Simulation summary

crystal	space group	case	functional	result	experiment
GeI3F	No. 62	pressurized to 4.5 GPa	B3PW91	calculated smallest direct gap 3.058 eV	-
Sr2SnO4	P42/ncm	+1% uniaxial strain along [001]	PBEsol0	calculated band gap 5.2 eV	unstrained Sr2SnO4 (Cmce): optical gap 4.6 eV (roughly, at an unstated temperature, by optical absorption)
NbGaF3	No. 221	-	r2SCAN meta-GGA	volume 15 Å³/atom	-
ordered Cs0.5K0.5CaP	No. 99	-	DFT (PBEsol)	hole mass (harmonic mean over directions) 0.695 m_e; shear modulus (Hill average) 9.20 GPa; Young's modulus (Hill average) 24.58 GPa; elastic constant C11 51.15 GPa; elastic constant C12 6.73 GPa	-
ZrGe2Si3N8	No. 6	-	r2SCAN meta-GGA	calculated smallest direct gap 2.908 eV	-
HfZrVS6	No. 146	using the HfZrVSe6 cell parameters	vdW-DF	density of states within about 0.2 eV of the Fermi level 0.534 states/eV per atom; spin polarisation near the Fermi level 99.13 %; largest spin moment on one atom 1.112 μB	-
Zr2PdCu	No. 123	-	DFT (PBEsol)	elastic constant C13 129.7 GPa; elastic constant C33 152.3 GPa; elastic constant C44 41.04 GPa; Poisson's ratio (Hill average) 0.410; longitudinal speed of sound in a polycrystal 4.611 km/s; transverse speed of sound in a polycrystal 1.804 km/s	-
rhombohedral perovskite lanthanum aluminium oxide	-	-	r2SCAN meta-GGA	volume 11 Å³/atom	volume 11.05 Å³/atom (diffraction)